Computed values

Within PBEsol, a 2D form of ZrSeTe (180°-twisted bilayer, Se-on-Te stacking) is found to have a density of states within about 0.2 eV of the Fermi level of 0.248 states/eV per atom.
Experimentally, WSeS (R3m) has an optical gap of 1.84 eV (film, 1 layer, photoluminescence band centre). Within PBE+D3(BJ), WSeS [P3m1, trigonal] ((3,3) superlattice) is found to have a calculated band gap of 0.81 eV.
Within PBEsol, Pb$_{2}$MnSe$_{2}$Te [P3m1, trigonal] is found to have a largest spin moment on one atom of 4.226 μB.
Within SevenNet-0 (machine-learned potential), Na$_{2}$MgGeO$_{4}$ [C2/m, monoclinic] is found to have a volume of 10.7 Å³/atom.
Within HSE06, a 2D form of InS (double layer, 180° relative rotation, S facing a hollow of the other layer) is found to have a calculated band gap of 2.23 eV.
When ZnS0.5Te0.5 (alloy) is measured, the band gap is 2.36 eV. Zn2STe [P-4m2] was studied in PBE, where its calculated band gap equals 0.89 eV.
AlBNP [P3m1, trigonal] was studied in MACE-MPA-0 (machine-learned potential), where its energy of formation equals -0.71 eV/atom.
Within SevenNet-0 (machine-learned potential), Nb$_{3}$Hg [Pm$\bar{3}$n, cubic] is found to have a bulk modulus of 178 GPa.
Experiment gives MoN (phase not stated) a formation enthalpy of -17 kcal/mol, or -0.369 eV/atom. NiAs-type MoN was studied in PET-OMat-S (machine-learned potential), where its energy of formation equals -0.49 eV/atom.
Experiment gives ZnSe0.5Te0.5 (alloy, F-43m) a band gap of 2.3 eV. Zn$_{2}$SeTe [P$\bar{4}$m2, tetragonal] was studied in PBE+D3(BJ), where its calculated band gap equals 0.90 eV.
Within r2SCAN+D3(BJ), a sheet of InGaS2 (two layers, turned 180°, S over In) is found to have a binding energy of the two layers of 0.257 J/m².
Sc$_{2}$AlInN$_{4}$ [I$\bar{4}$m2, tetragonal] ((1,1) superlattice) was studied in SevenNet-0+D3(BJ) (machine-learned potential), where its volume equals 11.0 Å³/atom.
Within MACE-MPA-0 (machine-learned potential), Co2Ni2SiGe3 [Pm] (1 + 1 superlattice) is found to have an energy of formation of -0.34 eV/atom.
Within PBE, Ni2SeS [P-6m2] (3 + 3 superlattice) is found to have a calculated band gap of 0.00 eV.
Within SevenNet-l3i5 (machine-learned potential), Hg2SSe2TeZn2 [P3m1, no. 156] ((3,3) superlattice) is found to have an energy of formation of -0.37 eV/atom.
In$_{2}$AlBN$_{4}$ [P3m1, trigonal] ((2,2) superlattice) was studied in PW91, where its energy of formation equals -0.33 eV/atom.